Calculated properties

Formula	Space group	Case	Method	Remark	Result	observed
LiNbO3-type magnesium titanate	R3c, #161	-	SCAN0	-	calculated widest gap near the Fermi level 6.141 eV; calculated gap between filled and empty levels 6.141 eV	MgTiO3 (geikielite, R-3): band gap = 3.7 eV
ordered Cd0.8Zn0.2S0.8Se0.2	Imm2, #44	-	r2SCAN	-	calculated widest gap near the Fermi level 1.459 eV; calculated gap between filled and empty levels 1.459 eV	-
TiCu2Rb2S4	P42/mcm, #132	substitutional hafnium on the titanium site (HfTi), substitution level 1/4	evGW@r2SCAN	-	calculated widest gap near the Fermi level 3.458 eV; calculated gap between filled and empty levels 3.458 eV	undoped TiCu2Rb2S4 (P42/mcm): band gap = 2.19 eV (optical absorption)
ordered Hg0.6Zn0.4Te	F222, #22	substitutional cadmium on the zinc site (CdZn), substitution level 1/6	HSEsol	-	calculated widest gap near the Fermi level 0.660 eV; calculated gap between filled and empty levels 0.660 eV	-
ZnHgMgS3	P3m1, #156	substitutional indium on the mercury site (InHg) (site 2 of 2), substitution level 1/8	r2SCAN	doubtful: the moment doesn't fit the electron count, so bands are partly filled on this k-mesh	calculated widest gap near the Fermi level 1.058 eV; calculated gap between filled and empty levels 0.000 eV	-
Y6ScAlN8	P2/m	neutral Y vacancy (site 1 of 4), 32-atom cell	r2SCAN	doubtful: the moment doesn't fit the electron count, so bands are partly filled on this k-mesh	calculated widest gap near the Fermi level 0.938 eV; calculated gap between filled and empty levels 0.000 eV	-
GaAl6As7	I-4m2	neutral Li interstitial, 28-atom cell	HSE06	-	calculated widest gap near the Fermi level 1.843 eV; calculated gap between filled and empty levels 0.000 eV	-
CdAg2SiSe2Te2	C2, #5	substitutional bismuth on the silicon site (BiSi), substitution level 1/4	PBEsol	-	calculated widest gap near the Fermi level 0.275 eV; calculated gap between filled and empty levels 0.000 eV	-
K4Cu2SbBi	Amm2, #38	-	PBEsol	-	calculated widest gap near the Fermi level 0.821 eV; calculated gap between filled and empty levels 0.821 eV	-
PtHfS2Se2	P-3m1, #164	neutral platinum-on-selenium antisite (PtSe), simulation box of 24 atoms	evGW0@r2SCAN	-	calculated widest gap near the Fermi level 1.002 eV; calculated gap between filled and empty levels 1.002 eV	-
Rb2Pt3S4	Fmmm	O substituting for S, 1 in 16	HSE06	-	calculated widest gap near the Fermi level 2.501 eV; calculated gap between filled and empty levels 2.501 eV	-
Zn3NaKO4	Cm, #8	neutral oxygen vacancy (VO) (next to 3 Zn), simulation box of 27 atoms	LAK	-	calculated widest gap near the Fermi level 2.414 eV; calculated gap between filled and empty levels 2.414 eV	-
MgZn3Sn2O8	C2/m	S substituting for O (next to 1 Mg, 2 Sn and 1 Zn), 1 in 16	HSE06	-	calculated widest gap near the Fermi level 2.635 eV; calculated gap between filled and empty levels 2.635 eV	-
NaH2I	P21/m, #11	substitutional bromine on the iodine site (BrI), substitution level 1/8	DD-RSH-CAM	-	calculated widest gap near the Fermi level 7.231 eV; calculated gap between filled and empty levels 7.231 eV	-
ordered GaSe0.5S0.5	R-3m, #166	neutral gallium vacancy (VGa) (next to 1 Ga and 3 Se), simulation box of 32 atoms	r2SCAN	-	calculated widest gap near the Fermi level 0.747 eV; calculated gap between filled and empty levels 0.000 eV	-
CuKH2	C2/m, #12	neutral copper vacancy (VCu), simulation box of 32 atoms	r2SCAN	doubtful	calculated widest gap near the Fermi level 1.531 eV	-
potassium scandium thallium chloride (K₂ScTlCl₆)	R3	rubidium at the potassium position (site 1 of 2), 1-in-8 replacement	DSH	-	calculated widest gap near the Fermi level 7.105 eV; calculated gap between filled and empty levels 7.105 eV	-
GaIn5P5As	Pmm2, #25	-	DD-RSH-CAM	-	calculated widest gap near the Fermi level 1.077 eV; calculated gap between filled and empty levels 1.077 eV	-
CeLi2N2	P-3m1, #164	substitutional carbon on the nitrogen site (CN), substitution level 1/12	r2SCAN	-	calculated widest gap near the Fermi level 0.975 eV; calculated gap between filled and empty levels 0.000 eV	-
scheelite-type CaMoO4	I41/a	-	r2SCANh	-	calculated widest gap near the Fermi level 4.729 eV; calculated gap between filled and empty levels 4.729 eV	band gap = 3.79 eV (tetragonal scheelite, powder, UV-vis diffuse reflectance)
Pb7Se6Te	R-3m, #166	neutral selenium vacancy (VSe) (site 2 of 3), simulation box of 42 atoms	vdW-DF3-opt1	-	calculated widest gap near the Fermi level 0.362 eV; calculated gap between filled and empty levels 0.362 eV	-
RbScTe2	R3m	-	r2SCAN+rVV10	-	calculated widest gap near the Fermi level 1.235 eV; calculated gap between filled and empty levels 1.235 eV	-
Al2Ga4N5P	R3, #146	substitutional carbon on the nitrogen site (CN) (site 3 of 3), substitution level 1/10	N12-SX	doubtful	calculated widest gap near the Fermi level 2.500 eV; net spin moment of the cell 0.000 μB; largest spin moment on one atom 0.000 μB	-
iridium(III) sulfide	Pbcn, #60	substitutional cobalt on the iridium site (CoIr), substitution level 1/16	PBEsol	-	calculated widest gap near the Fermi level 0.352 eV; calculated gap between filled and empty levels 0.352 eV	-